DFT results

| compound | space group | case | functional | result | measured |
|---|---|---|---|---|---|
| TiAu2 | I4/mmm | - | DFT-r2SCAN | unit-cell parameter a 3.434 angstrom; unit-cell edge length c 8.583 angstrom | a = 3.43, c = 8.538 Å (diffraction) |
| KLi2NiO2 | I4/mmm | - | DFT-PBEsol | unit-cell parameter a 4.067 angstrom; unit-cell edge length c 9.144 angstrom; mass density 3.155 g/cm3; avg. NN distance rNN 2.048 angstrom; mean interatomic distance between lithium and its 4 nearest neighbouring atoms 2.101 angstrom | - |
| Al3Au4La2Si | P-4m2 | Zn substituting for Au (Zn_Au) (site 1 of 3), 1/16 substitution | DFT-r2SCAN | unit-cell parameter a 4.423 angstrom; unit-cell edge length c 10.43 angstrom; avg. dopant–NN distance (4 neighbors) 2.618 angstrom; relative change in mean atomic volume -0.295 % | - |
| Ni2Si3V | P-4m2 | - | DFT-r2SCAN | unit-cell parameter a 3.784 angstrom; unit-cell edge length c 5.534 angstrom | - |
| Ni3Si8Ti | C2/m | - | DFT-r2SCAN | unit-cell parameter a 6.445 angstrom; lattice parameter b 3.727 angstrom; unit-cell edge length c 13.97 angstrom | - |
| MgGeP2 | I-42d | Pt substituting for Ge, 1 in 8 | DFT-r2SCAN | unit-cell parameter a 5.780 angstrom; unit-cell edge length c 10.50 angstrom; avg. dopant–NN distance (4 neighbors) 2.305 angstrom; relative change in mean atomic volume -0.257 % | - |
| NiSb3Ti5 | P6_3/mcm | Hf substituting for Ti (Hf_Ti) (8-fold site), 1/20 substitution | DFT-r2SCAN | unit-cell parameter a 8.170 angstrom; unit-cell edge length c 5.448 angstrom; avg. dopant–NN distance (8 neighbors) 2.881 angstrom; relative change in mean atomic volume 0.874 % | - |
| Ca3BPO3 | P63/mmc | Se substituting for P, 1 in 6 | DFT-r2SCAN | unit-cell parameter a 5.059 angstrom; unit-cell edge length c 11.89 angstrom; avg. dopant–NN distance (8 neighbors) 3.190 angstrom; relative change in mean atomic volume 0.468 % | - |
| Ca2P2Pt5 | P4/mmm | - | DFT-r2SCAN | unit-cell parameter a 4.135 angstrom; unit-cell edge length c 8.732 angstrom | - |
| D03 Fe3Ga | - | - | DFT-PBEsol | unit-cell parameter a 5.666 angstrom | a = 5.812 Å |
| Mo3NbS4Se4 | P-6m2 | - | r²SCAN+D3(BJ) | unit-cell parameter a 3.272 angstrom; unit-cell edge length c 25.19 angstrom | - |
| Fe3Ge | Fm-3m | Au substituting for Fe (next to 8 Fe), 1 in 24 | DFT-PBEsol | unit-cell parameter a 5.672 angstrom; avg. dopant–NN distance (8 neighbors) 2.503 angstrom; relative change in mean atomic volume 2.114 % | - |